First-principles data

Within DFT (r2SCAN), monoclinic Na9Ni7Al12O36 [C2/m, monoclinic] is found to have an enthalpy of formation of -2.25 eV per atom. Within DFT (r2SCAN), U2IrZn3 [R-3m] is found to have a site magnetic moment (max.) of 2.33 Bohr magnetons, a μ0M of 0.00 T, a Fermi-level spin polarization magnitude of 0.00 % and an energy gain of the FM state over the most stable alternative spin configuration of -54 meV per magnetic atom. Within r2SCAN+rVV10, SrScO2 [P4/mmm] is found to have a computed E_gap of 0.00 eV. MgHgSe2 [Pmn21] was studied in r2SCAN+rVV10, where its volumetric mass density equals 5.79 g/cm³, its E_compound − E_competing phases equals 35 meV atom⁻¹ and its cohesive energy of the solid equals 2.82 eV per atom. Within r2SCAN+rVV10, triclinic Hf(CO3)2 [P-1, triclinic] is found to have a net spin moment of 0.00 μ_B/atom. rhombohedral ScAl3O6 [R-3c, rhombohedral] was studied in a learned potential, on a structure that the potential relaxed and DFT didn't, where its volume of the MLFF-optimized structure without DFT optimization equals 9.22 Å³ per atom, its energy of formation ΔEf from a machine-learned interatomic potential at the geometry optimized with that potential rather than DFT equals -3.525 eV per atom and its machine-learned force field energy above the hull of competing phases (MLFF-optimised geometry, not optimised by DFT) equals 88 meV atom⁻¹. Within r2SCAN+U+rVV10, triclinic LaVF7 [P-1, triclinic] is found to have an enthalpy of formation of -3.67 eV per atom. cubic LiCo2Ge [Fm-3m, cubic] was studied in DFT (r2SCAN), where its compression modulus equals 131 GPa. Within DFT (r2SCAN), a rhombohedral Zr3O(11-26) slab [R-3c, rhombohedral] is found to have a surface energy σ of 2.01 J/m^2. tetragonal FeAgAl2 [P4/mmm, tetragonal] was studied in DFT (r2SCAN), where its mean atomic volume equals 13.9 Å³ per atom. Within hybrid DFT (HSE06), monoclinic Li2FeP4O12 [Pc, monoclinic] (element: Li) is found to have an average binding energy of lithium to the host lattice of 5.01 eV, an average potential vs. Li metal for complete Li removal of 5.01 V, a (V_filled − V_empty)/V_empty for Li insertion of 9.2 %, a ΔE vs. competing phases (all Li extracted) of 118 meV atom⁻¹ and a computed energy gap Eg of the framework with all Li atoms removed of 1.53 eV. Within hybrid DFT (HSE06), rhombohedral Sc2O3 [R-3c, rhombohedral] is found to have a computed E_gap of 6.03 eV. Experimentally, Sc2O3 (Ia-3) has a band gap of 6.3 eV. triclinic MgGeBi2 [P-1, triclinic] was studied in r2SCAN+rVV10, where its volumetric mass density equals 7.25 g/cm³, its E_compound − E_competing phases equals 75 meV atom⁻¹, its cohesive energy of the solid equals 2.80 eV per atom and its density of states at the Fermi energy equals 0.18 per eV per atom. trigonal TeSe2 [P3m1, trigonal] was studied in r2SCAN+D4, where its enthalpy of formation equals 0.07 eV per atom. NaFeO3 [C2/m] was studied in hybrid DFT (HSE06), where its computed Eg (direct) equals 2.76 eV. ZnInGaS4 [I-4] was studied in the Wannier-Mott model (on r2SCAN's masses and permittivity) (remark: by the Wannier-Mott model), where its computed electron–hole binding energy counted in the optical gap E_opt equals 0.07 eV.